DFT results

PET-OMat-S (machine-learned potential) run on monoclinic NiPt₄Co₂Fe (space group No. 10) finished: polycrystalline shear modulus in the Voigt-Reuss-Hill approximation = 108.2 GPa, Young's modulus (Voigt–Reuss–Hill average) = 227.3 GPa, ν_VRH = 0.051, longitudinal sound velocity vl (polycrystalline) = 3.797 km s⁻¹, shear sound speed (polycrystalline) = 2.612 km s⁻¹, Debye temperature from elastic constants = 357.7 K
HSE06 hybrid DFT run on tetragonal WAg₄O₅ (space group No. 87) finished: calculated Eg (direct) = 0.814 eV
MACE-MPA-0 (machine-learned potential) run on hexagonal PuCsCO₅ (space group No. 194) finished: polycrystalline shear modulus in the Voigt-Reuss-Hill approximation = 18.00 GPa, Young's modulus (Voigt–Reuss–Hill average) = 45.73 GPa, elastic stiffness c11 = 96.57 GPa, elastic stiffness c12 = 54.37 GPa, elastic stiffness c13 = 13.00 GPa, elastic stiffness c33 = 26.36 GPa
GGA-PBEsol run on orthorhombic SnCu₅ (space group No. 65) finished: mean atomic volume = 13.0 A^3/atom
PET-OMat-S (machine-learned potential) run on tetragonal NiMnCoFe₃ (space group No. 99), biaxially strained by +1.6% in the (001) plane finished: mean atomic volume = 11.4 A^3/atom
HSE06+D3 run on orthorhombic GaInO₃ (space group No. 36), biaxially strained by -1% in the (010) plane finished: longest In bond length in the first coordination shell = 2.266 Å, strain perpendicular to the (010) plane = 1.052 %
GGA-PBEsol run on tetragonal Co₃YPu₄ (space group No. 140) (remark: doubtful) finished: net spin moment = 2.48 μB/atom
HISS run on C18H12N2O2 (space group P-1) finished: calculated VBM–CBM gap = 1.99 eV [observed: C18H12N2O2 (P-1): optical gap 2.1 eV (film, UV-Vis absorption onset)]
optB88-vdW run on orthorhombic Al₈Ni₂Pt₃AgIr₂ (space group No. 38) finished: D(E) averaged from about 0.4 eV below to about 0.4 eV above EF = 0.334 states/eV per atom
DFT-LDA run on tetragonal Ga₄RhIr (space group No. 123) (remark: doubtful: it includes the strain energy of another functional's geometry) finished: E_f = -0.35 eV/atom
r2SCAN meta-GGA run on orthorhombic Ni₂Pt₃CoSi₃ (space group No. 44), +1.5% [001] uniaxial strain, lateral dimensions fixed finished: D(E) averaged from about 0.2 eV below to about 0.2 eV above EF = 0.648 states/eV per atom, total energy per atom referenced to zero strain = 2.960 meV atom⁻¹, σ (uniaxial, tension positive) = 4.426 GPa
HSE06 hybrid DFT run on tetragonal Zn₅RuSc (space group No. 123) (remark: without LO-TO splitting) finished: highest-frequency Γ mode without LO–TO splitting = 260 1/cm
GGA-PBEsol run on monoclinic Au₂K₂SeS₅ (space group No. 5) finished: calculated VBM–CBM gap = 1.44 eV
OFR2 run on trigonal SnLiNaF₆ (space group No. 149) finished: E_f = -2.68 eV/atom
r2SCAN meta-GGA run on orthorhombic Sc₆AsS₄ (space group No. 63) finished: lowest optical phonon frequency at Γ (imaginary shown as negative) = -61.11 1/cm
PET-OMat-S (machine-learned potential) run on HfAl8 (space group I4/mmm) finished: elastic stiffness c11 = 123.2 GPa, elastic stiffness c12 = 69.84 GPa, elastic stiffness c13 = 62.63 GPa, elastic stiffness c33 = 144.3 GPa, elastic stiffness c44 = 31.08 GPa
HSE06 hybrid DFT run on trigonal Ba₃OS₂ (space group No. 164), P3m1 site ordering, fraction of unlike pairs = 17% finished: theoretical density = 4.782 g cm⁻³, ⟨dNN⟩ = 3.037 Å, lattice parameter a = 4.308 Å, lattice parameter c = 21.27 Å
rev-vdW-DF2 run on Ga7AlTe3Se5 (space group P3m1) finished: mh* (harmonic average over directions) = 0.142 m0
TASK run on YSc2Pd3 (space group P4/mmm), +1.6% biaxial strain in the (001) plane, other dimensions held finished: D(E) averaged from about 0.2 eV below to about 0.2 eV above EF = 0.564 states/eV per atom
GGA-PBEsol run on tetragonal Cu₂WTi₃ (space group No. 123) finished: mean atomic volume = 14.6 A^3/atom
rMS-RPBEl run on orthorhombic Cu₄CdMgO₆ (space group No. 25) (remark: doubtful: it includes the strain energy of another functional's geometry) finished: E_f = -0.80 eV/atom
DFT-LDA run on cubic TiYH₆ (space group No. 225) finished: mean atomic volume = 14.3 A^3/atom
r²SCAN+D3(BJ) run on monoclinic SeTe (space group No. 12), biaxially strained by +1% in the (001) plane finished: lattice parameter a = 6.022 Å, unit-cell parameter b = 8.929 Å, lattice parameter c = 4.809 Å, theoretical density = 5.616 g cm⁻³, ⟨dNN⟩ = 2.585 Å, minimum first-shell distance around Te = 2.840 Å
PET-OMAD-S (machine-learned potential) run on monoclinic Sn₂CdPbSe₄ (space group No. 10) finished: lowest optical phonon frequency at Γ (imaginary shown as negative) = 33.39 1/cm
GAM run on orthorhombic Mg₅MnZrHf₅ (space group No. 44), lattice parameters set to Hf₅ZrMnZn₅ values finished: D(E) averaged from about 0.4 eV below to about 0.4 eV above EF = 0.530 states/eV per atom
GAM run on tetragonal MgHg₂STe₂ (space group No. 119), biaxially strained by -0.5% in the (110) plane finished: calculated Eg (direct) = 0.194 eV
r2SCAN meta-GGA run on MnFe8Pt (space group Cmmm) finished: net spin moment = 2.51 μB/atom
DFT-LDA run on rhombohedral Hg₂Cd₅S₇ (space group No. 160) finished: calculated Eg (direct) = 0.410 eV
PET-MAD-S 1.6 (machine-learned potential) run on Cd5Mg3Se6Te2 (space group R3m) finished: lowest optical phonon frequency at Γ (imaginary shown as negative) = 17.84 1/cm
rev-vdW-DF2 run on trigonal MoHfS₂Te₂ (space group No. 156) finished: mean atomic volume = 23.3 A^3/atom
r2SCAN meta-GGA run on Mo3GeSi5 (space group I4mm) finished: theoretical density = 6.767 g cm⁻³, ⟨dNN⟩ = 2.592 Å, lattice parameter a = 3.223 Å, lattice parameter c = 23.66 Å, ⟨d⟩ from the Mo site to its 10 NNs = 2.627 Å
HSE06+D3 run on rhombohedral platinum disulphide (PtS₂) (space group No. 166) finished: mean atomic volume = 21.8 A^3/atom [observed: PtS2 (P-3m1): volume 18.26 Å³/atom (diffraction)]